Simulation summary

As measured, LiCoO2 (R-3m) has a volume of 8.06 Å³/atom (diffraction).
Task: estimate the SevenNet-0 (machine-learned potential) result for layered LiCoO₂ [R3̄m].
Answer: volume 8.2 Å³/atom

Experimentally, Ga (Cmcm) has a volume of 18.68 Å³/atom (257 K, diffraction).
Task: estimate the PBEsol result for Ga-II [I4̄3d].
Answer: volume 17.8 Å³/atom

In the lab, LaSb (Fm-3m) shows a volume of 33.93 Å³/atom (diffraction).
Task: estimate the PBEsol result for rock-salt LaSb [Fm3̄m].
Answer: volume 33.6 Å³/atom

Task: estimate the PBE result for cubic Mo₄Mn₂C [Fd3̄m].
Answer: volume 13.1 Å³/atom